Formula & Space group & System & Functional & Remark & Result & experimental value \\
\hline
CoCuPt & No. 129 & - & hybrid DFT (HSE06) & - & formation energy -0.21 eV per atom & - \\
ordered Sn₀.₅Ge₁.₅O₃ & No. 146 & - & rVV10 & doubtful & mean electron effective mass 1.41 electron masses & - \\
ordered Cd₀.₈Zn₀.₂S₀.₂Te₀.₈ & No. 160 & - & DFT (r2SCAN) & - & lowest optical phonon at the zone centre (negative if imaginary) 21.94 cm⁻¹ & - \\
Ag₂CaSiTe₄ & No. 121 & - & DFT (r2SCAN) & - & density 4.987 g/cm³; mean distance to the nearest neighbour 2.666 Å; lattice constant a 6.769 Å; lattice constant c 11.54 Å; mean distance from the Ca site to its 4 nearest neighbours 3.117 Å & - \\
InAl3PSb3 & R3m & -1% uniaxial strain along [11-20] & DFT (LDA) & - & volume 27.7 Å³ per atom & - \\
MgS₂ & No. 205 & ε_biax = -2% in the (001) plane & GW (G0W0@r2SCAN) & - & computed smallest direct gap 4.343 eV & - \\
hafnium diantimonide (HfSb₂) & No. 129 & applied [110]–[001] shear of +6.75% & r2SCAN+rVV10+SOC & - & density of states within about 0.2 eV of the Fermi level 0.315 states/eV per atom; energy relative to the unstrained cell 10.19 meV/atom; shear stress 2.146 GPa & - \\
CsCl-type MnPd & - & ε_biax = +1.2% in the (001) plane & TM & not the ground state & volume 14.6 Å³ per atom & unstrained MnPd (Pm-3m): volume = 15.63 Å³/atom (diffraction) \\
Pt₃Ta₅ & No. 65 & - & optB88-vdW & - & formation energy -0.46 eV per atom & - \\
Cs₅CuSb₂ & No. 166 & - & DFT (PBEsol) & - & hole mass (harmonic mean over directions) 0.760 m_e; shear modulus (Hill average) 5.06 GPa; Young's modulus (Hill average) 13.58 GPa; elastic constant C11 26.46 GPa; elastic constant C12 11.55 GPa; elastic constant C13 4.46 GPa & - \\
AsCaCdH & No. 186 & +1.5% [112̄0] uniaxial strain & r2SCAN+D3(BJ) & without LO-TO splitting & highest zone-center phonon frequency 1380 cm⁻¹ & - \\
Ag₅Si & No. 189 & - & DFT (PBEsol) & - & density 9.670 g/cm³; mean distance to the nearest neighbour 2.808 Å; lattice constant a 4.934 Å; lattice constant c 4.621 Å; mean distance from the Ag site to its 12 nearest neighbours 2.845 Å & - \\
Cu₂Si₂Y & No. 139 & - & DFT (PBEsol) & - & volume 15.3 Å³ per atom & - \\
chalcopyrite silver indium sulfide & No. 122 & ε_biax = -1.5% in the (001) plane & DFT (LDA) & - & energy relative to the unstrained cell 1.719 meV/atom; mean in-plane stress, positive in tension -0.792 GPa & - \\
AlGa3S2Se4 & Cm & - & DD-r2SCANH+SOC & - & computed band gap 3.46 eV & - \\
CLaMo₂Si₂ & No. 123 & - & OFR2 & - & computed band gap 0.00 eV & - \\
Ba2AsI & R-3m & - & DFT (r2SCAN) & doubtful & hole mass (harmonic mean over directions) 1.453 m_e & - \\
IrRh & No. 123 & - & vdW-DF & - & resistivity times mean free path, ρλ (in the basal plane) 3.711 10⁻¹⁶ Ω m²; resistivity times mean free path, ρλ (along c) 3.972 10⁻¹⁶ Ω m² & - \\
InAl3P3As & R3m & - & DFT (PBEsol) & - & volume 22.2 Å³ per atom & - \\
ordered Mg₀.₂₅Cd₀.₂₅Hg₀.₅Se & No. 121 & -0.8% [100] uniaxial strain & PBE0 & - & computed band gap 1.68 eV & - \\
AsB₂N & No. 115 & P = 2 GPa & DFT (PBEsol) & without LO-TO splitting & highest zone-center phonon frequency 843 cm⁻¹ & - \\
ordered Mg₀.₂Cd₀.₆Hg₀.₂Se₀.₂Te₀.₈ & No. 8 & - & PET-OMAD-S (machine-learned potential) & - & volume 32.9 Å³ per atom & - \\
Li₄Sb₂Sr & No. 166 & - & BEEF-vdW & - & mean electron effective mass 0.37 electron masses & - \\
MgPbZnSe3 & P3m1 & - & hybrid DFT (HSE06) & - & volume 28.9 Å³ per atom & - \\
AlAs₆In₅ & No. 115 & - & TPSSh & - & computed smallest direct gap 0.621 eV & - \\
As₂B₃BiGaSb & No. 8 & - & DFT (r2SCAN) & - & volume 18.9 Å³ per atom & - \\
KTlTeSe4 & Cm & +0.8% biaxial strain in the (001) plane & MN12-SX & - & computed smallest direct gap 1.697 eV & - \\
ordered Zr₀.₇₅Ti₀.₂₅O₂ & No. 215 & - & r2SCAN+D3(BJ)-ATM & - & lowest optical phonon at the zone centre (negative if imaginary) 144.0 cm⁻¹; mean electronic relative permittivity 5.325; long-wavelength refractive index (mean over directions) 2.308; birefringence (extraordinary less ordinary index) 0.000 & - \\
AlBGa₂Sb₄ & No. 111 & - & GW (G0W0@r2SCAN) & - & computed smallest direct gap 0.840 eV & - \\
CdCN2 & R-3m & +1.5% uniaxial strain along [1-100], other dimensions held & DFT (PBEsol) & - & energy relative to the unstrained cell 0.931 meV/atom; uniaxial stress, positive in tension 1.723 GPa & - \\
Ge₂PdRhY & No. 119 & - & DFT (PBEsol) & - & resistivity at 300 K 40.3 μΩ cm & - \\
Sc4AsSb2Bi & P2/m & -3.6% biaxial strain in the (001) plane & PET-OMAD-S (machine-learned potential) & - & lowest optical phonon at the zone centre (negative if imaginary) 67.35 cm⁻¹ & - \\